| Formula | Symmetry | System | experiment | Theory | Remark | Result |
|---|---|---|---|---|---|---|
| fcc Ru | - | -0.5% equibiaxial strain in (111) | unstrained Ru (P63/mmc): volume 13.57 Å³/atom (diffraction) | DFT (PBEsol) | - | cell volume per atom 13.3 Å^3/atom |
| yttrium copper arsenide (YCu2As2) | P-3m1 | - | - | r2SCAN meta-GGA | - | calculated energy gap 0.00 eV |
| scandium zirconium tantalum oxide (ScZrTaO6) | P-31c | using the ScTiTaO6 cell parameters | - | SevenNet-0 (machine-learned potential) | - | C44 91.17 GPa; ν_VRH 0.346; isotropic aggregate V_P 6.945 km/s; shear sound speed (polycrystalline) 3.373 km/s; elastic Debye temperature θ_D 497.7 K |
| silver lead tin oxide (Ag2PbSnO4) | P-6m2 | - | - | HSE06 hybrid DFT | - | calculated minimum direct band gap 1.180 eV |
| yttrium cobalt phosphide (YCo2P2) | I4/mmm | - | - | r2SCAN-L | doubtful: it includes the strain energy of another functional's geometry | formation enthalpy -0.99 eV/atom |
| In4Al2N5As | P3m1 | - | - | rev-vdW-DF2 | - | calculated energy gap 0.00 eV |
| HfV3C3Si | R3m | - | - | MACE-MPA-0 (machine-learned potential) | without LO-TO splitting | highest Γ-point phonon frequency 602 cm^-1 |
| intermetallic Zr3Ga3Al2 | Pmmm | -0.75% equibiaxial strain in (100) | - | DFT (PBEsol) | - | density of states within about 0.2 eV of the Fermi energy 0.501 states/eV per atom; total energy per atom referenced to zero strain 1.167 meV atom⁻¹; average in-plane stress (σ_xx + σ_yy)/2 (tensile > 0) -1.382 GPa |
| 3R-NbS2 | - | at 1 GPa | - | DFT-LDA | - | density of states within about 0.2 eV of the Fermi energy 0.867 states/eV per atom; average v_F 2.620 10⁵ m/s |
| Nb2MoGe2Si4 | C2 | at 6 GPa | - | DFT (PBEsol) | - | density of states within about 0.2 eV of the Fermi energy 0.347 states/eV per atom |
| lanthanum vanadium manganese phosphide (LaVMnP2) | I-4m2 | - | - | DFT (PBEsol) | - | formation enthalpy -1.00 eV/atom |
| cobalt aluminum selenide (Co3Al2Se6) | R3 | parallel spin alignment | - | v2-sregTM | - | density of states within about 0.4 eV of the Fermi energy 0.455 states/eV per atom; spin polarization near E_F -0.85 %; maximum site-projected spin moment 1.799 Bohr magnetons |